Calculated properties

We ran Boltzmann equation in r2SCAN+U on Zn4CoO5 in No. 156 (remark: without scattering by spins) and found that its κ_L,max/κ_L,min at room temperature from the r²SCAN+U phonon BTE is 1.14, its r2SCAN+U BTE phonon thermal conductivity κ_ph in the direction of poorest heat conduction at room temperature is 36.33 W/mK and its directionally averaged κ_L at room temperature (BTE, r2SCAN+U) is 39.66 W/mK. When RuCu2Zn5 in No. 139 is calculated with r2SCAN, the E_form is -0.10 eV/atom. We ran HSE06 on CsLuCdTe3 in No. 63 and found that its calculated bandgap energy is 2.19 eV. When Sr2Ga2GeO7 in No. 4 is calculated with r2SCAN, the mean atomic volume is 14.6 Å^3/atom. When Nb2O5 in C2 is calculated with Boltzmann equation in the hybrid HSE06 (remark: relaxed again into space group C2/m, with a volume 57% larger than its try's), the coherence (tunnelling) conductivity normalised to total κ_L at room temperature (HSE06 + BTE) is 15.74 %, the max/min LTC anisotropy at room temperature (DFT-HSE06 + BTE) is 2.35, the smallest eigenvalue of the HSE06 κ_l tensor at room temperature is 1.80 W/mK, the mean ratio of phonon linewidth to phonon frequency at room temperature from the Boltzmann equation with HSE06 force constants is 7.07 % and the mean phonon thermal conductivity at room temperature from Boltzmann transport with the HSE06 hybrid functional is 3.41 W/mK. Measurements on Nb2O5 (amorphous) find a thermal conductivity of 1 W/(m K) (film, 298 K, before heating, picosecond thermoreflectance). When Tb3Pt4Ga7 in No. 12 is calculated with r2SCAN, the E_form is -0.97 eV/atom. We ran HSE06 on HgZn2S3 in No. 9 and found that its calculated bandgap energy is 2.16 eV. When copper titanate in No. 2 is calculated with Boltzmann equation in r2SCAN+U, the r2SCAN+U coherence fraction κ_C/(κ_P + κ_C) at room temperature is 6.55 % and the mean relative phonon linewidth at room temperature (r2SCAN+U) is 2.5 %. We ran r2SCAN+DMFT at 1300 K with U = 1 eV and J = 0.1 eV, paramagnetic, with an assumed rate for phonons on NaRuO2 in No. 12 (u: 1.0, j: 0.1, double counting: following, bands: r2scan, kelvin: 1300) (remark: with mostly assumed scattering) and found that its DMFT resistivity in the paramagnetic state at 1300 K is 561 μΩ cm and its DMFT thermopower in the paramagnetic state at 1300 K is 41.5 μV K⁻¹. When SrReN3 in Pbcm is calculated with r2SCAN+rVV10, the mean atomic volume is 15.4 Å^3/atom. When HfZrSeS5 in No. 6 is calculated with r2SCAN+rVV10, the net spin moment is 0.00 μB/atom. When Sn2MoO6 in P42/mnm is calculated with HSE06, the net spin moment is 0.00 μB/atom. We ran r2SCAN on MgZn2N2 in No. 73 and found that its net spin moment is 0.00 μB/atom. We ran r2SCAN+rVV10 on Zn3In2S6 in No. 146 and found that its mean atomic volume is 22.0 Å^3/atom. In the lab, Zn3In2S6 (P3m1) shows a volume of 22.29 Å³/atom (diffraction). When Mg2CdZn2Te5 in No. 5 is calculated with HSE06, the calculated direct gap E_g^dir is 2.52 eV. We ran an optimally tuned hybrid with spin-orbit coupling on Mg2Al2Se4S in No. 156 and found that its calculated bandgap energy is 2.79 eV. When the ZnIn2SnSb4(101) surface in No. 121 is calculated with r2SCAN+rVV10, the surface energy γ is 0.72 J/m^2. When TiZnGa2 in P4/mmm is calculated with r2SCAN, the red-green coordinate a* minus yellow-blue coordinate b* is -2.1. We ran r2SCAN on strontium zinc tantalate in No. 164 and found that its bulk modulus B_0 is 162 GPa. When MnFeSiO4 in No. 62 is calculated with r2SCAN+U, the calculated bandgap energy is 2.66 eV. When Li3Nb3TeO12 in No. 1 is calculated with r2SCAN, the calculated direct gap E_g^dir is 3.19 eV. When BiGeTe3 in No. 162 is calculated with HSE06, the calculated bandgap energy is 0.75 eV. When BiSc4Te3 in No. 139 is calculated with r2SCAN, the volumetric mass density is 6.19 g/cm³, the formation energy ΔE_cp relative to the most competing phases is 60 meV/atom, the cohesion energy is 4.32 eV/atom and the density of states at the Fermi level is 0.64 per eV per atom. We ran r2SCAN+rVV10 on V2O3(OH)2 in C2/m and found that its E_form is -2.09 eV/atom. When SrSn3Se4 in No. 166 is calculated with r2SCAN+rVV10, the rigidity modulus is 30 GPa and the tensile modulus is 77 GPa. When Cu(BF4)F in No. 15 is calculated with r2SCAN, the rigidity modulus is 12 GPa and the tensile modulus is 31 GPa. We ran r2SCAN0 on Ca(IO3)2·H2O in P21/c and found that its calculated direct gap E_g^dir is 6.36 eV, its volumetric mass density is 4.32 g/cm³ and its formation energy ΔE_cp relative to the most competing phases is 3 meV/atom. In experiments on it, the density is 4.267 g/cm³ (brüggenite, calculated from X-ray cell). When the (10-11) surface of CeCu2Zn3 in P6/mmm is calculated with r2SCAN, the surface energy γ is 1.38 J/m^2. When Mn2CoAl in No. 216 is calculated with r2SCAN, the volumetric mass density is 6.54 g/cm³, the formation energy ΔE_cp relative to the most competing phases is 29 meV/atom, the cohesion energy is 3.98 eV/atom and the density of states at the Fermi level is 0.23 per eV per atom. We ran r2SCAN on Zr6N in P-31m and found that its r2SCAN resistivity of a square wire of width 8 nm at room temperature, including any spin-orbit correction is 100.4 μΩ cm, its Drude momentum relaxation time of electrons at room temperature in r2SCAN, with any spin-orbit coupling correction included is 8.9 fs, its resistivity due to phonon scattering at 77 K, calculated with Ziman's formula is 13.98 μΩ cm, its Drude plasma frequency from r2SCAN, SOC-corrected where applicable is 2.47 eV, its (1/ρ)(dρ/dT) of the phonon-limited resistivity at room temperature in r2SCAN with any SOC correction is 0.364 % per K and its resistivity anisotropy ρ_max/ρ_min (r2SCAN, with any spin-orbit correction) is 1.24. We ran r2SCAN with the coupling to phonons on ZrNbC2 in R-3m (spin-orbit: if heavy) and found that its Sommerfeld coefficient γ (r2SCAN, SOC-corrected where applicable) is 4.66 mJ/(mol K²). When Na2Ni3O5 in No. 12 is calculated with r2SCAN+U (remark: the magnetic order is undecided), the net spin moment is 0.20 μB/atom.